DFT results

Task: estimate the PBEsol result for SrCaO2 (P-4m2).
Answer: volume 19 Å³/atom

Task: estimate the r2SCAN result for Hg<sub>3</sub>Mg<sub>5</sub>S<sub>5</sub>Se<sub>3</sub> (P3m1, no. 156).
Answer: volume 25 Å³/atom

Q: What does PBEsol give for In2Ga2AsSbP2 (Pm) (at 2 GPa)?
A: The volume is 25 Å³/atom.

Task: estimate the PET-MAD-S 1.6 (machine-learned potential) result for TiRh<sub>7</sub> (Fm-3m, no. 225) (+1% biaxial strain in the (001) plane).
Answer: volume 14 Å³/atom

Q: What does PBEsol give for Sc<sub>2</sub>IrAg (Immm, no. 71)?
A: The volume is 18 Å³/atom.

Q: What does LDA give for Ba<sub>6</sub>In<sub>2</sub>ON (Fm-3m, no. 225)?
A: The volume is 32 Å³/atom.

Q: What does r2SCAN give for GaAl<sub>3</sub>N<sub>2</sub>P<sub>2</sub> (Pm, no. 6)?
A: The volume is 15 Å³/atom.

Task: estimate the HSE06 result for hcp silver (-2% biaxial strain in the (11-20) plane).
Answer: volume 17 Å³/atom
As measured, unstrained Ag (P63/mmc) has a volume of 17.81 Å³/atom (diffraction).

Q: What does HSE03 give for ZrTa<sub>2</sub>Rh<sub>9</sub> (P-3m1, no. 164) (-2% uniaxial strain along [11-20])?
A: The volume is 14 Å³/atom.

Q: What does PBEsol give for LiAgB<sub>2</sub>Se<sub>4</sub> (I-4, no. 82)?
A: The volume is 18 Å³/atom.

Task: estimate the r²SCAN+rVV10+SOC result for B4NP2As (Pmm2).
Answer: volume 11 Å³/atom

Task: estimate the r2SCAN result for Sc<sub>6</sub>IrRu<sub>3</sub>Tl<sub>2</sub> (I4mm, no. 107).
Answer: volume 19 Å³/atom

Q: What does WC give for KMg<sub>4</sub>Sb<sub>3</sub> (R-3m, no. 166) (+1% biaxial strain in the (0001) plane)?
A: The volume is 31 Å³/atom.

Task: estimate the HSE06+D3(BJ) result for Ag2TeI6 (R-3).
Answer: volume 33 Å³/atom

Q: What does LDA give for Zn<sub>2</sub>In (Cmcm, no. 63)?
A: The volume is 17 Å³/atom.

Q: What does SevenNet-0 (machine-learned potential) give for delta-WN (P-6m2) (+1% biaxial strain in the (10-10) plane)?
A: The volume is 10 Å³/atom.
Experiment gives unstrained WN (P-6m2) a volume of 10.23 Å³/atom (diffraction).

Q: What does LDA give for MnSb2O6 (P-31m)?
A: The volume is 12 Å³/atom.
Experimentally, it has a volume of 12.16 Å³/atom (298 K, diffraction).

Task: estimate the MACE-MPA-0 (machine-learned potential) result for Na<sub>2</sub>BiSbSe<sub>4</sub> (P2/m, no. 10).
Answer: volume 27 Å³/atom

Q: What does LAK give for VSn (R-3m, no. 166)?
A: The volume is 19 Å³/atom.

Q: What does r2SCAN give for BaSrHgP<sub>2</sub> (Cmc2<sub>1</sub>, no. 36)?
A: The volume is 29 Å³/atom.

Task: estimate the mBEEF result for IrAsTe (Pmn2<sub>1</sub>, no. 31).
Answer: volume 20 Å³/atom

Task: estimate the r²SCAN+rVV10 result for CoPtGe2Si2 (R-3m).
Answer: volume 15 Å³/atom

Task: estimate the PBEsol result for Zr<sub>8</sub>Pt<sub>2</sub>AgAu (I4/mmm, no. 139) (-0.8% biaxial strain in the (100) plane).
Answer: volume 20 Å³/atom

Task: estimate the r²SCAN+rVV10 result for MgV2O2F8 (C2/m).
Answer: volume 14 Å³/atom